formula & symmetry & case & functional & volume [Å³/atom] & expt. \\
\hline
WReTe4 & Cm, monoclinic & - & DFT-LDA & 24.9 & - \\
AlBN2 & P3m1, trigonal & -4.5% biaxial strain in the (0001) plane & DFT (PBE) & 7.8 & - \\
Fe2Au3Ni3 & P-4m2, tetragonal & - & DFT (PBE) & 14.0 & - \\
LiLu4ScS8 & F-43m, cubic & - & optB88-vdW & 23.7 & - \\
AgAu2Sb & R-3m & at 4.5 GPa & r2SCAN meta-GGA & 19.1 & - \\
Ga8PAs6Sb & Pmm2, orthorhombic & +2% biaxial strain in the (001) plane & DFT (PBEsol) & 23.5 & - \\
LaZnPO & P4/nmm, tetragonal & - & r2SCAN meta-GGA & 18.1 & - \\
CrMn2Sn & Fm-3m, cubic & - & PET-OMat-S (machine-learned potential) & 14.0 & - \\
Heusler TiCo2Sn & - & - & r2SCAN meta-GGA & 13.9 & volume 13.96 Å³/atom (diffraction) \\
Hf4S5Te3 & Pm, monoclinic & -1.5% uniaxial strain along [010] & PBE+D3(BJ) & 24.4 & - \\
TiSiC2 & Cm, monoclinic & -1.2% biaxial strain in the (001) plane & PET-OMat-S (machine-learned potential) & 11.7 & - \\
In4PAs2Sb & P3m1, trigonal & - & PET-MAD-S 1.6 (machine-learned potential) & 29.2 & - \\
AgLi2CuS2 & P-6m2 & at 12 GPa & DFT-LDA & 12.9 & - \\
Al2SeS & P-6m2, hexagonal & - & r²SCAN+rVV10 & 23.4 & - \\
Co4GeSi3 & R3, rhombohedral & - & DFT (PBE) & 11.3 & - \\
Ga2YN3 & Immm, orthorhombic & - & optB88-vdW & 11.7 & - \\
Ta2AsP & Imm2 & - & r2SCAN meta-GGA & 16.5 & - \\
LaAl6 & Pm-3m, cubic & - & rSCAN & 31.4 & - \\
W6ZnSiSe6 & P-6, hexagonal & +0.75% uniaxial strain along [0001] & GFN1-xTB (tight binding) & 19.9 & - \\
ZrTe2 & Cmce, orthorhombic & - & PBE+D3(BJ) & 29.5 & - \\
Fe2CoNiB4 & Pm, monoclinic & -0.5% biaxial strain in the (100) plane & MACE-MPA-0 (machine-learned potential) & 7.8 & - \\
KLuSn2O6 & P4/mmm, tetragonal & - & MACE-MPA-0 (machine-learned potential) & 13.3 & - \\
In2B2P3Sb & Amm2, orthorhombic & - & DFT (PBEsol) & 19.1 & - \\
RuIr & P4/mmm, tetragonal & +1.5% biaxial strain in the (001) plane & DFT (PBEsol) & 13.9 & - \\
zircon-type LuPO4 & I41/amd & - & DFT (PBEsol) & 11.5 & volume 11.40 Å³/atom (diffraction) \\
Gd2SnGe6 & C2/m, monoclinic & - & PBE+U & 22.8 & - \\
SiO2 & P3121, trigonal & - & DFT (PBE) & 13.4 & volume 12.55 Å³/atom (diffraction) \\
Fe2Co4TlGa & R-3m & - & DFT (PBE) & 12.8 & - \\
B3V3N8 & P-6, hexagonal & - & r2SCAN meta-GGA & 9.7 & - \\
Ga2Al3P5 & R3m, rhombohedral & - & PET-OMAD-S (machine-learned potential) & 20.3 & - \\
fluorite-type CoSi2 & Fm-3m, cubic & - & DFT (PBE) & 12.8 & volume 12.87 Å³/atom (diffraction) \\
Cs2LiVS4 & Fddd, orthorhombic & +2.4% uniaxial strain along [010] & DFT (PBEsol) & 30.1 & unstrained Cs2LiVS4 (Fddd): volume 29.98 Å³/atom (diffraction) \\